YbAlB4 (Pbam): theory against experiment

### Band gap
| source | value | notes |
|---|---|---|
| r²SCAN | 0.00 eV | calculated |
| GGA-PBEsol | 0.00 eV | calculated |
| measured | 0 eV | a metal, no gap |

### Volume
| source | value | notes |
|---|---|---|
| GGA-PBEsol | 9.72 Å³/atom | calculated |
| r²SCAN | 9.9 Å³/atom | calculated |
| measured | 9.93 Å³/atom | 298 K, diffraction |